Computed values

PBEsol run on Ba2Ag2PBi (space group P-6m2, no. 187) finished: theoretical VBM–CBM gap = 0.00 eV
r2SCAN+rVV10 run on ordered Ge0.5Sn0.5O (space group P4mm, no. 99) finished: theoretical VBM–CBM gap = 0.70 eV
MACE-MPA-0 (machine-learned potential) run on YScIn2O6 (space group R3) (remark: without LO-TO splitting) finished: ω_max(Γ) = 580 cm-1
PBE run on Ag2SnWS6 (space group R3) finished: formation enthalpy = -0.16 eV per atom
rigid-ion Morse (force field) run on SrFe2TiO6 (space group R32, no. 155) (remark: without LO-TO splitting) finished: ω_max(Γ) = 817 cm-1
PET-OMAD-S (machine-learned potential) run on fluorite-type ScH2, +3% (001) biaxial strain finished: atomic volume = 9.1 Å³ per atom; vs experimental value: unstrained ScH2 (Fm-3m): volume = 9.12 Å³/atom (diffraction)
MACE-MPA-0+D3(BJ) (machine-learned potential) run on SnSi3O8 (space group C2) (remark: without LO-TO splitting) finished: ω_max(Γ) = 1123 cm-1
PBE+rVV10L run on NiAs-type NiSe, (0001)-plane biaxial strain: +2%, cell clamped out of plane finished: theoretical VBM–CBM gap = 0.00 eV